Computed values

DFT-LDA predicts that a sheet of ordered MoS0.5Se1.5 (space group No. 31) (2 monolayers) (remark: doubtful) has a VBM depth below vacuum of 5.65 eV.

LAK predicts that the (0001) surface of low quartz (O2Si) (film thickness 7.3 Å) has a VBM depth below vacuum of 8.80 eV. In the lab, O2Si (amorphous) shows an ionisation energy of 9.4 eV.

DFT-LDA predicts that a sheet of Ge2Bi3SbTe8 (space group Pm) (2 layers) (remark: doubtful) has a VBM depth below vacuum of 4.97 eV.

HSE06@PBE predicts that a sheet of ordered In0.5Ga0.5S (space group No. 186) (layer number N = 1) (remark: doubtful) has a VBM depth below vacuum of 6.74 eV.

DFT (PBE) predicts that a Cu2O(111) slab (space group No. 224) (film thickness 5.0 Å) has a VBM depth below vacuum of 5.23 eV. In the lab, the (111) surface of Cu2O (Pn-3m) shows an ionisation energy of 5.78 eV ((111) face, 90 K, 6 eV laser photoemission).

DFT (PBE) predicts that an AlAs3GaIn(100) slab (space group No. 44) (film thickness 8.3 Å) has a VBM depth below vacuum of 5.00 eV.

WC predicts that the (110) surface of zinc-blende SiGe (space group F-43m) (3.9 Å film, hydrogen-capped) has a VBM depth below vacuum of 4.73 eV.

r2SCAN meta-GGA gives an AlIn4P3Sb2(11-20) slab (space group No. 160) (film thickness 6.4 Å) a VBM depth below vacuum of 5.22 eV.

DFT-LDA gives the (010) surface of Pb2ZrTiO6 (space group Amm2) (12.0 Å film) a VBM depth below vacuum of 5.79 eV.

DFT-LDA gives a sheet of F4Pb (space group No. 139) (3 monolayers) a VBM depth below vacuum of 10.89 eV.

PBEsol+D3(BJ) predicts that a sheet of GaS (space group No. 166) (4 monolayers) has a VBM depth below vacuum of 5.69 eV. Experiment gives GaS (P63/mmc) an ionisation energy of 6.5 eV.

DFT (PBEsol) predicts that an AlO4ScZn(11-20) slab (space group No. 160) (film thickness 4.8 Å) has a VBM depth below vacuum of 5.78 eV.